We ran DFT-r2SCAN on LaMn6Ge6 [P6/mmm, hexagonal] and found that its largest atomic magnetic moment is 2.53 μB and its μ0M is 0.79 T.
When YMoFe11 [Imm2, orthorhombic] is calculated with DFT-r2SCAN, the largest atomic magnetic moment is 2.95 μB, the μ0M is 1.74 T, the spin polarization ratio at the Fermi energy (absolute value) is 7 % and the lowest energy among non-FM spin configurations, referenced to FM is 64 meV per magnetic atom. Experimentally, YMoFe11 (alloy, I4/mmm) has an ordered moment of 2.4 μB (for Fe, 6 K, neutron powder diffraction). Experimentally, YMoFe11 (tetragonal, I4/mmm) has a saturation magnetisation of 1.12 T.
We ran DFT-r2SCAN on Sc5Bi3 [Pnma, orthorhombic] (remark: the magnetic order is undecided) and found that its largest atomic magnetic moment is 0.32 μB, its μ0M is 0.08 T, its spin polarization ratio at the Fermi energy (absolute value) is 10 % and its lowest energy among non-FM spin configurations, referenced to FM is 2 meV per magnetic atom.
We ran r2SCAN+U+rVV10 on orthorhombic SrCuO2 and found that its largest atomic magnetic moment is 0.58 μB, its μ0M is 0.00 T and its lowest energy among non-FM spin configurations, referenced to FM is -159 meV per magnetic atom.
We ran r2SCAN+U on LiCoCrO4 [C2/c] and found that its largest atomic magnetic moment is 1.71 μB, its μ0M is 0.36 T and its lowest energy among non-FM spin configurations, referenced to FM is 2.6 meV per magnetic atom.
When V3MoO6 [R3, rhombohedral] is calculated with DFT-r2SCAN, the largest atomic magnetic moment is 1.49 μB and the μ0M is 0.00 T.
We ran DFT-r2SCAN on VMnGa5 [Cmmm] and found that its largest atomic magnetic moment is 3.01 μB, its μ0M is 0.33 T, its spin polarization ratio at the Fermi energy (absolute value) is 16 % and its lowest energy among non-FM spin configurations, referenced to FM is 10 meV per magnetic atom.
We ran DFT-r2SCAN on CrP4 [C2/c, monoclinic] and found that its largest atomic magnetic moment is 1.49 μB, its μ0M is 0.00 T and its lowest energy among non-FM spin configurations, referenced to FM is -5 meV per magnetic atom.